crystal & symmetry & theory & result & experiment \\
\hline
CeEuAgTe3 & Cmcm, orthorhombic & r2SCAN+rVV10 & magnetization 0.49 T & - \\
K2MnU2Se6 & C2/m, monoclinic & r2SCAN+rVV10 & magnetization 0.32 T; spin polarization at the Fermi level 100 % & - \\
Ba3GdLuS6 & R-3c, rhombohedral & r2SCAN+rVV10 & magnetization 0.27 T & - \\
Ni4Pd15Au & P4/mmm, tetragonal & r²SCAN & magnetization 0.36 T; spin polarization at the Fermi level -54 % & - \\
RbPdIrO6 & P312, trigonal & r²SCAN & magnetization 0.16 T; spin polarization at the Fermi level 100 % & - \\
C6H8Mn3O10P2 & P21/c & r2SCAN+rVV10 & magnetization 0.17 T & - \\
Sc4GaSiO & Cmcm, orthorhombic & r²SCAN & magnetization 0.086 T; spin polarization at the Fermi level 72 % & - \\
LiNi4Cd & F-43m & r²SCAN & magnetization 0.26 T; spin polarization at the Fermi level -37 % & - \\
Y6CAs2 & P2_1/c, monoclinic & r²SCAN & magnetization 0.10 T; spin polarization at the Fermi level 45 % & - \\
Y10In3As3 & P-62m, hexagonal & r²SCAN & magnetization 0.043 T; spin polarization at the Fermi level -14 % & - \\
KPdNp2S4 & Cmcm, orthorhombic & r²SCAN & magnetization 0.42 T; spin polarization at the Fermi level 71 % & - \\
NaBaNpBr6 & P-31c, trigonal & r2SCAN+U & magnetization 0.14 T & - \\
Ra3Tc2O9 & R-3m, rhombohedral & r²SCAN & magnetization 0.11 T; spin polarization at the Fermi level 100 % & - \\
Ba2ZnReO6 & Fm-3m, cubic & r²SCAN & magnetization 0.088 T & net moment = 0.024 μB/atom (roughly, the net moment of a canted ferromagnet, at 2 K, by SQUID magnetometry, on a polycrystal) \\
ScTi2Ni2 & P4/mbm, tetragonal & r²SCAN & magnetization 0.086 T; spin polarization at the Fermi level 16 % & - \\
MnRh4Al3 & I4/mmm, tetragonal & r²SCAN & magnetization 0.50 T; spin polarization at the Fermi level 14 % & - \\
Ag2PbRhF8 & P2/m & r²SCAN & magnetization 0.067 T; spin polarization at the Fermi level -98 % & - \\
NaMgUCl6 & P-31c, trigonal & r2SCAN+U & magnetization 0.14 T & - \\
RbIr(PO4)2 & R-3 & r²SCAN & magnetization 0.13 T; spin polarization at the Fermi level -100 % & - \\
Sc4IrPd3 & P4/mmm, tetragonal & r²SCAN & magnetization 0.005 T; spin polarization at the Fermi level 7 % & - \\
Ba5Zn5Ga2 & C2/m & r²SCAN & magnetization 0.020 T; spin polarization at the Fermi level 0.0 % & - \\
Ca2CrO3(PO4) & Cm, monoclinic & r2SCAN+U & magnetization 0.077 T & - \\
Cs2InPu3O12 & R-3m, rhombohedral & r²SCAN & magnetization 0.18 T & - \\
La3CrSe6 & Pnnm, orthorhombic & r2SCAN+rVV10 & magnetization 0.14 T & - \\
Mg2ZnRuO6 & R3, rhombohedral & r²SCAN & magnetization 0.22 T; spin polarization at the Fermi level 100 % & - \\
Zr4FePt & I422, tetragonal & r²SCAN & magnetization 0.22 T; spin polarization at the Fermi level -22 % & - \\
Ni6RhIr & P-6m2, hexagonal & r²SCAN & magnetization 0.87 T; spin polarization at the Fermi level -80 % & - \\
KCaRu2O8 & P-3m1 & r²SCAN & magnetization 0.16 T; spin polarization at the Fermi level 100 % & - \\
RaZnAm2S5 & I4/mcm, tetragonal & r²SCAN & magnetization 0.66 T; spin polarization at the Fermi level 100 % & - \\
Rb2LiGdI6 & Fm-3m, cubic & r2SCAN+rVV10 & magnetization 0.20 T & - \\
Ni4RuPt3 & C2/m, monoclinic & r²SCAN & magnetization 0.70 T; spin polarization at the Fermi level -57 % & - \\
CsMnCrF6 & P312, trigonal & r2SCAN+U & magnetization 0.56 T & - \\